Computed values

formula & space group & method & mean atomic volume [Å³ per atom] & measured \\
\hline
W3ReGeAs5 & Cm & DFT (PBEsol) & 16.9 & - \\
Ba5Al4Si4H6 & R-3m & r2SCAN+rVV10 & 21.0 & - \\
YRhSi3 & I4mm & DFT (r2SCAN) & 16.9 & - \\
K2HfCl6 & P21/c & r2SCAN+rVV10 & 27.3 & - \\
SmLu2Pd2 & Cmmm & DFT (r2SCAN) & 23.2 & - \\
ScZrTe4 & P2/m & r2SCAN+rVV10 & 30.6 & - \\
LuYAl2O6 & Pmn2_1 & DFT (LDA) & 9.7 & - \\
Ag2TeCl6 & P-31m & r2SCAN+rVV10 & 24.7 & - \\
c-In2O3 & - & DFT (r2SCAN) & 13.1 & volume 12.94 Å³/atom (diffraction) \\
TiVS4 & C2/m & r2SCAN+rVV10 & 18.4 & - \\
AuGa2 & Fm-3m & DFT (PBE) & 20.0 & volume 18.57 Å³/atom (diffraction) \\
ordered W0.75Mo0.25C & Imm2 & DFT (r2SCAN) & 10.4 & - \\
Cs4Pt8Cd3Zn & P2/m & DFT (PBE) & 30.7 & - \\
IrB2 & C2/m & r2SCAN+rVV10 & 9.4 & - \\
LaCuSi & P6_3/mmc & DFT (r2SCAN) & 21.5 & volume 21.41 Å³/atom (diffraction) \\
ThPd3 & Pm-3m & DFT (r2SCAN) & 18.5 & - \\
PbThI6 & P-31c & DFT (r2SCAN) & 46.4 & - \\
BaCuN & C2/c & r2SCAN+rVV10 & 20.3 & volume 20.67 Å³/atom (diffraction) \\
Ca2ZnN2 & I4/mmm & DFT (r2SCAN) & 15.9 & volume 16.26 Å³/atom (diffraction) \\
NaYTe2 & R-3m & r2SCAN+rVV10 & 31.3 & - \\
AuBe & Pm-3m & DFT (PBE) & 13.0 & AuBe (P213): volume 12.71 Å³/atom (diffraction) \\
ordered Hf0.5Zr0.5O2 & P-1 & DFT (r2SCAN) & 11.7 & - \\
Sr2InN & Pmma & r2SCAN+rVV10 & 27.2 & - \\
Tl2TaOF5 & Cm & r2SCAN+rVV10 & 16.3 & - \\
ScOCl & R-3m & DFT (r2SCAN) & 16.9 & - \\
α-SrAl2O4 & - & DFT (r2SCAN) & 13.7 & volume 13.71 Å³/atom (diffraction) \\
Ta4SiTe4 & Ibam & DFT (r2SCAN) & 28.1 & Ta4SiTe4 (Pbam): volume 25.67 Å³/atom (diffraction) \\
Sr3Sc2O6 & R-3c & DFT (r2SCAN) & 14.2 & - \\
BaPdPb & Pnma & DFT (r2SCAN) & 28.2 & - \\
LiCaAu & F-43m & DFT (r2SCAN) & 25.9 & - \\
RbTlO2 & R-3m & DFT (r2SCAN) & 16.8 & - \\
La7Pd3 & P6_3mc & DFT (r2SCAN) & 30.8 & - \\